First-principles data

BaCe4Rh5 (Cmcm) | DFT (PBE) | crystallographic density Dx: 8.40 g/cm³ | energy above the lowest-energy combination of other phases: 27 meV per atom | cohesive energy per atom: 5.43 eV/atom | N(EF): 1.56 per eV per atom
Ni5GaSb3 (P-6m2) | DFT (r2SCAN) | crystallographic density Dx: 8.77 g/cm³ | cohesive energy per atom: 4.04 eV/atom | N(EF): 0.53 per eV per atom
alpha-ZnP2O6 (C2/c) | DFT (r2SCAN) | volume per atom: 11.4 Å³ per atom [experimental value: volume 11.31 Å³/atom (diffraction)]
Sr3Ca5Hf4O16 (C2) | DFT (r2SCAN) | E_form: -3.46 eV/atom
slab of Pd3Ir on Pt(111) with an interlayer of iridium (strained by −1.5%) | PBE | center of the d band: -2.37 eV
Be2(BO3)(OH) (P21), (110) surface | r²SCAN+rVV10 | surface energy: 1.13 J/m^2
BOCl (Pca21) | DD-r²SCANH | excess of the smallest direct bandgap over the fundamental bandgap at the DD-r2SCANH level: 0.09 eV
SrAlSiN3 (Cc) | DFT (r2SCAN) | E_form: -1.47 eV/atom
YRh2Sb (Fm-3m), (331) face | DFT (r2SCAN) | surface energy: 1.01 J/m^2
CuGaO2, doped with 10^20.7 cm⁻³ Na, grown at 1100 °C with anion share 0.95 and copper share 0.5 | r²SCAN | chemical-potential supersaturation: 0.0762 eV
Tl displaced from its lattice site in GaAs at −0.5% strain | DFT (PBEsol) | vacancy–interstitial pair formation energy: 4.83 eV | pair relaxation volume: -4.61 Å³
Ag2MgF4 (I4/mmm), gap: HSE06, wavelength: 589, thickness: 500 | PBE with spin-orbit coupling, by independent particles and with the shift to HSE06's gap | independent-particle electronic dielectric constant ε∞ with SOC: 2.79
LiPdZn (Cmmm) | DFT (r2SCAN) | net magnetization: 0.00 μ_B/atom
BaPd(SeO3)2 (C2/m) | a learned potential, on slabs that it relaxed and DFT didn't | average surface energy of the equilibrium crystal shape from slabs relaxed with a machine-learned potential rather than DFT: 0.46 J/m^2 | surface area share of the dominant form in the equilibrium morphology (slabs relaxed by ML potential, not DFT): 50 % | equilibrium morphology flatness from MLFF-optimised slabs without DFT re-optimisation: 1.9 | elongation of the Wulff polyhedron based on surface slabs relaxed by a machine-learned force field instead of DFT: 1.34 | Wulff shape sphericity (MLIP-relaxed slabs, no DFT relaxation): 0.77
CuInSe2, doped with 10^18 cm⁻³ Li, grown at 450 °C with anion share 0.8 and copper share 0.5 | r²SCAN | log10 p (cm^-3): 20.86 | acceptor ionisation energy: 0.0386 eV | log10 of the compensating charge concentration in cm⁻³: 17.67 | chemical-potential supersaturation: -0.516 eV
UNi5 (F-43m) | DFT (r2SCAN) | volume per atom: 12.6 Å³ per atom